First-principles data

With r2SCAN+rVV10, we obtain for KHgScSe3 in Cmcm a lowest Γ-point optical vibrational wavenumber of 30 cm-1 and a wavenumber of the highest vibrational mode at the Brillouin zone center with TO–LO splitting of 265 cm-1.
Calculations on Al3 B4 Li3 O12 in I-43d, cubic with PBEsol (remark: without LO-TO splitting) yield a highest Γ-point phonon frequency of 1389 cm-1.
With r2SCAN+rVV10, from the optical spectrum, we obtain for B1 In1 N1 in Pca2_1, orthorhombic a Drude plasma energy ħω_p of 6.34 eV.
Calculations on N2 Zr3 in Immm, orthorhombic with PBEsol yield a net magnetic moment μ of 0.00 μB/atom.
With r2SCAN, we obtain for P3 Sc3 Sr1 in Pmma, orthorhombic a highest magnetic moment on any atom of 0.11 μB, a magnetization of 0.00 T and a magnitude of the spin polarization at the Fermi level of 0.0 %.
With r2SCAN+rVV10 with independent particles and HSE06's gap, we obtain for cadmium tetraphosphide in P2_1/c, monoclinic an independent-particle electronic dielectric constant of 10.98, a polarization anisotropy of the absorption onset of 0.52 eV, a maximum theoretical power conversion efficiency (PCE) of a solar absorber layer 500 nm thick of 22.6 % and an absorption coefficient at 589 nm of 7.44 per μm.
With HSE06, we obtain for NaPbLaCl6 in P3 a calculated band gap of 5.11 eV.
With HSE06, we obtain for Cl4 F1 Sb1 in I-4, tetragonal a calculated smallest direct band-gap energy E_g,dir of 2.83 eV.
With r2SCAN, we obtain for Ba1 Hg3 Te1 in P4/nmm, tetragonal an energy width of the hyperbolic regime of 0.00 eV, a chroma √(a*² + b*²) of 4, a CIELAB L* of 68, a CIELAB red–green component of 2, a b* of -3 and a solar absorptivity of a planar surface of 63 %.
With HSE06, we obtain for C2 Cl1 F1 N4 Na6 in P-3m1, trigonal a calculated smallest direct band-gap energy E_g,dir of 3.84 eV, a calculated density of 2.13 g cm⁻³ and an E_compound − E_competing phases of 103 meV per atom.
With a learned potential, quasi-harmonic to first order, on a structure that the potential relaxed and DFT didn't, we obtain for BaRh4Sb12 in Im-3 a thermal expansion coefficient along the c axis at room temperature from a machine-learned potential of 8.4 10⁻⁶/K.
With r2SCAN, we obtain for sodium pyrosulfate in P-1, triclinic a highest Γ-point phonon frequency without LO–TO splitting of 1299 cm-1, a Raman shift of the strongest line from 120 to 400 cm⁻¹ of 339 cm-1, a Raman efficiency of the most intense line between 120 and 400 cm⁻¹ of 20.2 10⁻⁹ per cm and steradian, a combined scattering efficiency of all Raman peaks from 120 to 400 cm⁻¹ (longitudinal optical phonons omitted) of 52.6 10⁻⁹ per cm and steradian and a fraction of the full spectrum's integrated Raman intensity due to the strongest line from 120 to 400 cm⁻¹ of 11 %.
Calculations on Cs1 Hf1 K1 O3 in Cc, monoclinic with HSE06 yield a calculated smallest direct band-gap energy E_g,dir of 5.29 eV and a calculated electronic band gap E_g with SOC included of 5.25 eV.
With r2SCAN+rVV10, we obtain for Ga1 Hf2 Po2 Sb1 in P-4m2, tetragonal a calculated density of 11.23 g cm⁻³, a cohesive energy (E_coh) of 4.55 eV per atom and an electronic density of states at the Fermi level N(E_F) of 0.132 per eV per atom.
Calculations on cubic KClO4 in F-43m with r2SCAN+rVV10 yield a V/N of 16.6 Å³/atom. Experiment gives KClO4 (F-43m) a volume of 17.37 Å³/atom (diffraction).
With r2SCAN+rVV10, we obtain for Na1 Pb2 Sb1 Te4 in Cm, monoclinic a minimum optical vibrational frequency of 33 cm-1 and a wavenumber of the highest vibrational mode at the Brillouin zone center with TO–LO splitting of 155 cm-1.
With r2SCAN, we obtain for Pb(BH4)2 in P-3m1 a calculated band gap of 3.69 eV.
Calculations on Au2 Na1 in Fd-3m, cubic with r2SCAN yield a ΔE_f of -0.39 eV per atom.
Calculations on γ-magnesium orthogermanate with r2SCAN yield a hole effective mass in the heaviest direction of 2.53 m₀, an energy separation to the next band at the valence band maximum of 0.00 eV, a smallest splitting between the lowest and next conduction bands near the conduction band minimum of 1.45 eV and a smallest separation ΔE_min to the next band for near-edge hole states of 0.00 eV.
With r2SCAN+rVV10, we obtain for Li3 Si1 Zn3 in P-3m1, trigonal a calculated density of 3.97 g cm⁻³, a cohesive energy (E_coh) of 2.31 eV per atom and an electronic density of states at the Fermi level N(E_F) of 0.199 per eV per atom.
Calculations on Co1 P3 Si1 in P2_1, monoclinic with r2SCAN (remark: without LO-TO splitting) yield a highest Γ-point phonon frequency of 532 cm-1.
Calculations on rock salt zirconium carbide in Fm-3m, cubic with PBEsol, fully quasi-harmonic yield a fully quasi-harmonic average linear thermal expansivity at room temperature using the PBEsol functional of 5.7 10⁻⁶/K. Experiment gives ZrC (Fm-3m) a linear thermal expansion coefficient of 6.6 10⁻⁶/K (ceramic, mean up to this temperature).
Calculations on TiOF2 in P4mm with HSE06 yield a calculated band gap of 4.84 eV. Experiment gives TiOF2 (cubic, Pm-3m) a band gap of 2.97 eV (powder, UV-Vis diffuse reflectance).
With r2SCAN+rVV10, we obtain for cuprous aluminum tetrachloride in Pna2_1, orthorhombic a V/N of 23.4 Å³/atom. As measured, CuAlCl4 (Pna21) has a volume of 25.06 Å³/atom (293 K, diffraction).
With PBEsol, we obtain for TiTc3 in Fm-3m an Allen–Dynes logarithmic average frequency of 16.8 meV, a clean-limit London penetration depth of 60 nm, a superconducting coherence length in the clean limit of 22 nm, a superconducting gap variation over the Fermi surface of 55 % and a λ⟨ω²⟩ of 341 meV².
Calculations on LiNi2Be in Fm-3m with phonons alone in PBEsol, at 300 K yield a 300 K mean free path of conduction electrons of 23.5 nm.
Calculations on C2 F1 Pd1 Rb3 in P4/mmm, tetragonal with r2SCAN+rVV10 yield a V/N of 25.7 Å³/atom.
Calculations on Li2 S4 Si1 Zn1 in Pmn2_1, orthorhombic with r2SCAN, static, by perturbation theory yield a powder-averaged static SHG coefficient of 2.95 pm/V and a maximum static SHG coefficient for parallel polarizations of 5.73 pm/V.
Calculations on Cs2PdBr4Cl2 in I4/mmm with an independent-particle absorption spectrum (r2SCAN+rVV10, shifted to HSE06's gap) yield a maximum theoretical power conversion efficiency (PCE) of a solar absorber layer 50 nm thick of 8.0 %, an optical anisotropy Δn (589 nm) of 0.659, a refractive index at a wavelength of 589 nm of 2.73 and a calculated absorption onset relative to the band gap of 0.79 eV.
Calculations on H2 Ni1 Rh1 in I4_1/amd, tetragonal with PBEsol yield a calculated density of 9.48 g cm⁻³ and an electronic density of states at the Fermi level N(E_F) of 0.81 per eV per atom.
With r2SCAN+rVV10, we obtain for Mo3 O9 Rb1 in P6/mmm, hexagonal a V/N of 13.7 Å³/atom.
Calculations on Ba1 F6 Pb2 in Immm, orthorhombic with r2SCAN, of the electrons alone, at long wavelengths yield a real part of the refractive index of 1.687 and a n_max − n_min of 0.006.